At the DFT-r2SCAN level, the (110) surface of Nb [Im-3m] (7.0 Å film) shows a work function of 4.66 eV. Experiment gives it a work function of 4.63 eV ((110) face). According to DFT (LDA), the rock-salt lutetium(III) nitride(001) surface (11.8 Å thin film) has a work function of 3.50 eV. According to DFT-PBEsol, the Hf1 N2 O1 Ti2(110) surface [I4mm, #107] (6.5 Å thin film) has a work function of 2.35 eV. At the DFT-r2SCAN level, Sb substituting for Se in a sheet of W3S4Se2 (25% Sb) (remark: doubtful) shows a work function of 5.85 eV. At the DFT (LDA) level, the Ca1 Ga2 Sb2(11-20) surface [R-3m, #166] (6.5 Å thin film) (remark: doubtful) shows a work function of 4.27 eV. At the SCAN level, the (10-10) surface of ZrTa2C3 [P-3m1] (8.3 Å film) shows a work function of 4.53 eV. According to DFT-PBE, the ordered Hf₀.₂₅Ti₀.₇₅N(110) surface [P4/mmm, #123] (8.7 Å thin film) has a work function of 2.55 eV. According to DFT-PBEsol, the (110) surface of Cu2HgZn [Pmmm] (6.4 Å film) has a work function of 4.74 eV.